Computed values

| compound | symmetry | system | experiment | theory | remark | result |
|---|---|---|---|---|---|---|
| Sr4SbPBr2 | I-4m2, #119 | - | - | optB88-vdW | - | electron effective mass 0.19 m_0 |
| SrTiF6 | R-3m | - | - | DFT-PBEsol | - | stiffness matrix element C33 119.9 GPa; stiffness matrix element C44 18.38 GPa; Poisson's ratio (Hill) 0.386; aggregate compressional wave velocity V$_P$ 4.556 km/s; aggregate shear-wave velocity V$_S$ 1.965 km/s; elastic Debye temperature θ$_D$ 282.1 K |
| In$_2$Sc$_3$P$_2$N$_3$ | C2/m, No. 12 | - | - | PET-OMAD-S (machine-learned potential) | - | formation energy -0.8 eV per atom |
| Ti2N2S | I4/mmm | on the lattice of Hf2N2S | - | PET-OMAD-S (machine-learned potential) | - | lowest zone-center optical phonon frequency (negative if imaginary) 106.2 cm⁻¹ |
| perovskite KZnF3 | Pm-3m | at 5 GPa | KZnF3 (Pm-3m) at ambient pressure: volume 13.29 Å³/atom (diffraction) | DFT-r2SCAN | - | V/N 13 Å³/atom |
| ordered Ba$_{0.5}$Ca$_{0.5}$O$_2$ | C2/m, No. 12 | - | - | DFT-PBEsol | - | largest normal-mode wavenumber at the simulation cell's Brillouin-zone center 943.5 cm⁻¹ |
| Cs$_2$SrCdBr$_6$ | Fm$\bar{3}$m, No. 225 | - | - | PET-MAD-S 1.6 (machine-learned potential) | - | aggregate compressional wave velocity V$_P$ 2.914 km/s; aggregate shear-wave velocity V$_S$ 1.538 km/s; elastic Debye temperature θ$_D$ 152.5 K |
| Li2PtS2 | Cmc21 | - | - | DFT-PBEsol | without LO-TO splitting | highest optical phonon frequency at Γ 363 cm⁻¹ |
| Ba$_3$In$_4$O$_9$ | R$\bar{3}$, No. 148 | same cell size and shape as Ba$_3$Sc$_4$O$_9$ | - | DFT-HSE06 | - | calculated lowest direct bandgap 3.503 eV |
| SiO2 | Pnma | - | SiO2 (P42/mnm): highest zone-centre phonon 966.2 cm⁻¹ (Raman) | SevenNet-0 (machine-learned potential) | without LO-TO splitting | highest optical phonon frequency at Γ 879 cm⁻¹ |
| Sc$_2$C$_3$N$_6$ | R$\bar{3}$c, No. 167 | - | - | DFT-r2SCAN | - | lowest zone-center optical phonon frequency (negative if imaginary) 76.44 cm⁻¹ |
| Cd$_3$Hg$_3$Se$_2$Te$_4$ | Cm, No. 8 | uniaxial strain ∥ [010]: +2.4%, transverse dimensions constant | - | r2SCAN+rVV10 | - | calculated E$_{gap}$ 0.2 eV |
| NbWSi | Fmmm, No. 69 | - | - | DFT-r2SCAN | - | λ$_{ep}$ 0.764; electronic mean free path at T = 300 K 2.676 nm |
| ordered Hf$_{0.5}$Zr$_{0.5}$PtS$_3$Se | Cm, No. 8 | - | - | rev-vdW-DF2 | - | V/N 21 Å³/atom |
| ZrCrAu$_8$ | P4/m, No. 83 | - | - | DFT-PBEsol | - | V/N 17 Å³/atom |
| Li2MgBr2Cl2 | Cmmm | - | - | BLYP | - | relative permittivity ε$_r$ (electronic contribution, averaged over directions) 3.062; zero-frequency electronic refractive index (directional average) 1.750 |
| ordered RbAl$_{0.5}$Ga$_{0.5}$Si$_{0.5}$Ge$_{0.5}$ | Cm, No. 8 | - | - | DFT-HSE06 | - | formation energy -0.1 eV per atom |
| CuAl3As2Se2 | P-4m2 | - | - | SevenNet-0 (machine-learned potential) | - | V/N 23 Å³/atom |
| dehydroxylated pyrophyllite (Al2Si4O11) | P-1 | -1.5% uniaxial strain along [010] | - | SevenNet-l3i5+D3(BJ) (machine-learned potential) | - | lowest zone-center optical phonon frequency (negative if imaginary) 40.68 cm⁻¹ |
| ZrTiPd | P4/nmm, No. 129 | (001) biaxial strain, ε$_∥$ = +1.6%, ε$_⊥$ = 0 | - | MACE-MPA-0 (machine-learned potential) | without LO-TO splitting | highest optical phonon frequency at Γ 256 cm⁻¹ |
| BaCu$_2$Se$_2$ | I4/mmm, No. 139 | - | - | DFT-PBEsol | without LO-TO splitting | highest optical phonon frequency at Γ 184 cm⁻¹ |
| LaTaO$_4$ | I4$_1$/a, No. 88 | (001) in-plane biaxial strain of +3.6% | - | DFT-HSE06 | - | calculated E$_{gap}$ 6.3 eV |
| Cd$_3$Mg$_3$Se$_5$Te | P3m1, No. 156 | - | - | MACE-MPA-0 (machine-learned potential) | - | formation energy -0.9 eV per atom |
| MgNiIn | I4mm, No. 107 | - | - | DFT-PBEsol | - | lowest zone-center optical phonon frequency (negative if imaginary) 140.4 cm⁻¹; phonon-limited basal-plane resistivity at 300 K 12.71 μΩ-cm; phonon contribution to the c-axis resistivity at 300 K 18.98 μΩ-cm; λ$_{ep}$ 0.323; electronic mean free path at T = 300 K 8.682 nm |
| Ti$_2$AlC | R$\bar{3}$m, No. 166 | - | - | DFT (LDA) | - | density of states within about 0.2 eV of the Fermi energy 0.365 states/eV per atom; mean Fermi speed 3.965 10⁵ m/s |
| Ge$_3$C | P6$_3$mc, No. 186 | - | - | GFN1-xTB (tight binding) | - | elastic Debye temperature θ$_D$ 311.8 K |
| Ni2PdCu3P6 | R-3 | - | - | PET-OMat-S (machine-learned potential) | - | largest normal-mode wavenumber at the simulation cell's Brillouin-zone center 319.8 cm⁻¹; energy of mixing ΔE$_{mix}$ (reference states: NiCuP$_2$ and PdCuP$_2$, both in space group P$\bar{3}$m1) 11.38 meV per atom |
| Ti$_2$TaW$_3$ | P3m1, No. 156 | - | - | EAM (force field) | - | incompressibility 184 GPa |
| BBr$_3$ | P6$_3$/m, No. 176 | - | volume 30.65 Å³/atom (diffraction) | rVV10 | - | V/N 29 Å³/atom |
| Li2GeS3 | Cc | - | - | DFT-PBEsol | - | Voigt–Reuss–Hill shear modulus 14.92 GPa; VRH Young's modulus 39.25 GPa; Poisson's ratio (Hill) 0.316; aggregate compressional wave velocity V$_P$ 4.677 km/s; aggregate shear-wave velocity V$_S$ 2.427 km/s |
| NiCu$_2$ | P$\bar{3}$m1, No. 164 | uniaxial strain ∥ [11$\bar{2}$0]: +2.25%, transverse dimensions constant | - | DFT-HSE06 | - | density of states within about 0.2 eV of the Fermi energy 0.395 states/eV per atom; mean Fermi speed 7.087 10⁵ m/s; E$_{strain}$ 3.671 meV per atom; tension-positive uniaxial stress 5.002 GPa |
| NbSi$_3$C$_4$ | R3m, No. 160 | - | - | DFT-PBEsol | - | density of states within about 0.2 eV of the Fermi energy 0.394 states/eV per atom |